Simulation summary

Ti2AlB6 in R-3m was studied in r2SCAN, where its D(E) averaged from about 0.4 eV below to about 0.4 eV above EF equals 0.170 states/eV per atom and its mixing energy relative to TiB2 and AlB2 in the P6/mmm structure equals 23.79 meV/atom.
chalcopyrite lithium gallium telluride was studied in PBEsol, where its mean atomic volume equals 29 Å^3/atom.
Within HSE06, zinc blende beryllium telluride (+1% uniaxial strain along [111]) is found to have a computed energy gap of 2.6 eV. As measured, unstrained BeTe (zinc blende, F-43m) has a band gap of 2.8 eV (300 K, indirect, optical reflection).
Within PBEsol, sphalerite-type cadmium telluride (+2.25% biaxial strain in the (111) plane) is found to have an E(ε) − E(0) of 7.389 meV/atom and an average in-plane stress (tensile positive) of 1.597 GPa.
Within PBE, ordered Sc0.5Al0.5N in P4/mmm (+1.2% uniaxial strain along [110]) is found to have a conduction-band effective mass of 0.24 m₀.
hexagonal close-packed rhenium (-1.2% biaxial strain in the (0001) plane) was studied in r2SCAN, where its frequency of the lowest Γ-point optical mode (negative values denote imaginary frequencies) equals 51.68 cm-1.
Within PBEsol, GeSi5 in I-4m2 (remark: without LO-TO splitting) is found to have a maximum zone-center phonon frequency (no LO-TO splitting) of 495 cm-1.
Within PBEsol, rock salt barium sulfide in Fm-3m (+0.5% biaxial strain in the (001) plane) is found to have a bulk modulus of 45 GPa. In the lab, BaS (Fm-3m) shows a bulk modulus of 55.1 GPa (powder, isothermal, pressure derivative assumed 5.5, static compression).
Within LDA, calcium cyanamide (CaCN2) in R-3m (remark: without LO-TO splitting) is found to have a maximum zone-center phonon frequency (no LO-TO splitting) of 2114 cm-1. When it is measured, the highest zone-centre phonon is 2031 cm⁻¹ (powder, IR absorption).
cubic potassium hexafluorosilicate in Fm-3m was studied in GW (G₀W₀@PBE), where its computed minimum direct band gap equals 11.96 eV. Experiment gives it an optical gap of 9.6 eV (powder, 7.3 K, exciton peak in synchrotron VUV luminescence excitation spectrum).
C3HfTa2 in I4/mmm was studied in PBEsol, where its frequency of the lowest Γ-point optical mode (negative values denote imaginary frequencies) equals 139.4 cm-1, its phonon-limited basal-plane resistivity at 300 K equals 20.00 uOhm cm, its c-axis resistivity due to electron-phonon scattering at 300 K equals 14.78 uOhm cm, its λe-ph equals 0.663 and its electron mean free path (EMFP) at 300 K equals 5.351 nm.
Within PBEsol, RhRu in P3m1 is found to have a bulk resistivity × MFP, basal plane of 4.275 10⁻¹⁶ Ω m² and a ρ0λ along c of 7.464 10⁻¹⁶ Ω m².